DFT results

Experimentally, ZrSi2 (Cmcm) has a volume of 16.79 Å³/atom (diffraction). At the MACE-MPA-0 (machine-learned potential) level, C49 zirconium disilicide shows a volume per atom of 16.7 A^3/atom.
According to r2SCAN meta-GGA, RuPt (P4/mmm) has a S-wave velocity of the polycrystalline material of 3.075 km s⁻¹ and an elastic-constant Debye temperature T_D of 419.1 K.
At the PBEsol+SOC level, CaCuF₆ (R3̄) shows a net magnetization of 0.12 μ_B/atom.
At the HSE12 level, Mg₂CaBN₃ (P6₃/mmc) ((0001) plane strained biaxially by -1.5%) shows a volume per atom of 13.9 A^3/atom.
At the DFT (PBEsol) level, FeCo₄Mn (P6/mmm) (-1.2% strain applied along the [0001] axis) (remark: doubtful) shows a mean density of states in a window of roughly ±0.2 eV centred on E_F of 1.042 states/eV per atom, a degree of spin polarisation around E_F of -29.43 %, a largest atomic spin magnetic moment of 2.694 μ_B, a total energy per atom referenced to zero strain of 1.868 meV/atom and a uniaxial stress σ (positive in tension) of -4.689 GPa.
At the DFT-LDA level, HgGa₂Se₂ (R3̄m) (remark: doubtful: it relaxed to a cell whose proportions differ from the given one's by over 8%) shows a theoretical minimum direct band gap of 0.838 eV.
According to r2SCAN meta-GGA, aluminum selenide (Cc) ((001) plane strained biaxially by +1%) has a lowest ω_opt(Γ) (< 0 if imaginary) of 55.78 cm-1, a mean electronic dielectric constant ε_∞ of 5.279 and an orientationally averaged refractive index in the long-wavelength limit of 2.297.
According to r2SCAN+rVV10, ZrW₂S₅Se (Cm) (+2.25% biaxial strain in (001), no Poisson relaxation) (remark: without LO-TO splitting) has a highest Γ-point phonon frequency of 420 cm-1.
As measured, BaPtGe3 (I4mm) has a volume of 21.31 Å³/atom (293 K, diffraction). According to OFR2, BaPtGe₃ (I4mm) has a volume per atom of 21.2 A^3/atom.
According to RS-DDH, BaPbMo2O8 (I-4) has a theoretical VBM–CBM gap of 5.12 eV.
According to HSE06 hybrid DFT, GePtO₄ (I4₁md) has a density ρ of 9.175 g cm⁻³, a ⟨d_NN⟩ of 1.890 Å, a cell parameter a of 6.321 Å, a unit-cell parameter c of 6.010 Å and an average nearest-neighbor distance at the 6-coordinate Ge site of 1.897 Å.
Experiment gives PdTe2 (P-3m1) a volume of 23.90 Å³/atom (113 K, diffraction). At the SevenNet-l3i5 (machine-learned potential) level, PdTe2 (P-3m1) shows a volume per atom of 25.3 A^3/atom.